Simulation summary

Formula & Space group & System & Functional & Remark & Highest phonon wavenumber at q = 0 (without LO–TO splitting) [cm^-1] & measured \\
\hline
CsNa2BN2 & I4/mmm & - & PET-OMAD-S (machine-learned potential) & without LO-TO splitting & 1612 & - \\
Ti2CuPd5 & I4/mmm & under biaxial strain of -1.2% in the (001) plane & CHGNet 0.3.0 (machine-learned potential) & without LO-TO splitting & 188 & - \\
Ba4O3 & P-43m & - & HSE06 & without LO-TO splitting & 325 & - \\
TiVSi & P4/nmm & -1% [100] uniaxial strain & PBEsol & without LO-TO splitting & 413 & - \\
Fr5CuO2Te & P4/mmm & under biaxial strain of -3% in the (110) plane & HSE06 & without LO-TO splitting & 619 & - \\
ZrTe & Pnma & on the lattice of TiTe & r2SCAN & without LO-TO splitting & 268 & - \\
Ta2Nb2CN & P3m1 & under biaxial strain of +1% in the (0001) plane & PET-MAD-S 1.6 (machine-learned potential) & without LO-TO splitting & 599 & - \\
ordered LaSBr0.5I0.5 & Pmm2 & - & r2SCAN+D3(BJ) & doubtful: it relaxed to a cell whose proportions differ from the given one's by over 8%; without LO-TO splitting & 265 & - \\
HfTaGaC & P-3m1 & +0.5% biaxial strain in the (11-20) plane & r2SCAN & without LO-TO splitting & 642 & - \\
AlB2-type scandium diboride & - & +1.6% biaxial (0001) strain at constant perpendicular cell length & PET-OMat-S (machine-learned potential) & without LO-TO splitting & 709 & - \\
IF5 (iodine(V) fluoride) & Cmc21 & - & r2SCAN+D3(BJ) & without LO-TO splitting & 689 & - \\
Mg3BN3 (magnesium boronitride) & P4/mmm & - & LDA & without LO-TO splitting & 1770 & - \\
3R graphite (carbon) & - & under 2 GPa & r2SCAN+rVV10 & without LO-TO splitting & 1600 & C (diamond, Fd-3m) at ambient pressure: highest zone-centre phonon = 1333 cm⁻¹ (single crystal, confocal micro-Raman) \\
Au8Sn & I4/mmm & in the unit cell of Pt8Sn & PBEsol & without LO-TO splitting & 185 & - \\
PbHgTe2 & Pmn21 & under 1 GPa & PBEsol & without LO-TO splitting & 127 & - \\
Zr6Sn2O & Fm-3m & - & PET-OMat-S (machine-learned potential) & without LO-TO splitting & 390 & - \\
CsRbCdCa2O4 & Cm & - & r2SCAN & without LO-TO splitting & 439 & - \\
CaCdAg4S4 & C2/m & - & HSE06 & without LO-TO splitting & 263 & - \\
Al4Pb & I4/m & - & HSE06 & without LO-TO splitting & 269 & - \\
VPd3Au2 & Cmmm & on the lattice of TiPd3Au2 & SevenNet-l3i5 (machine-learned potential) & without LO-TO splitting & 184 & - \\
B5PAsSb3 & R3m & under biaxial strain of +1.5% in the (10-10) plane & r2SCAN & without LO-TO splitting & 725 & - \\
L21 MnFe2Ga & Fm-3m & - & PBEsol & not the ground state; without LO-TO splitting & 287 & - \\
NaS & P-1 & - & r2SCAN & without LO-TO splitting & 464 & NaS (P63/mmc): highest zone-centre phonon = 450 cm⁻¹ (powder, Raman) \\
A-type yttrium(III) oxide & P-3m1 & +2.25% [1-100] uniaxial strain & r2SCAN & without LO-TO splitting & 508 & unstrained Y2O3 (Ia-3): highest zone-centre phonon = 592 cm⁻¹ (powder, Raman) \\
BaSnS2 & Pm & - & PET-OMAD-S (machine-learned potential) & without LO-TO splitting & 288 & - \\
tetragonal YC2 & I4/mmm & - & r2SCAN & without LO-TO splitting & 1679 & - \\
BaCd2N2 & P-3m1 & - & PET-OMAD-S (machine-learned potential) & without LO-TO splitting & 408 & - \\
half-Heusler CuMgBi & - & - & PET-OMat-S (machine-learned potential) & without LO-TO splitting & 184 & - \\
ZnS (zinc(II) sulfide) & P3m1 & - & HSE06 & without LO-TO splitting & 344 & ZnS (F-43m): highest zone-centre phonon = 277.5 cm⁻¹ (16 K, Raman scattering) \\
KBr2 & C2/m & under biaxial strain of +1.5% in the (100) plane & HSE06 & without LO-TO splitting & 201 & - \\
beta-trisilicon tetranitride & - & applied [0001]–[1-100] shear of +2.25% & r2SCAN & without LO-TO splitting & 1069 & unstrained Si3N4 (beta, P63/m): highest zone-centre phonon = 1045 cm⁻¹ (ceramic, 300 K, micro-Raman) \\
Sc3Ag2 & P-3m1 & - & PBEsol & without LO-TO splitting & 211 & - \\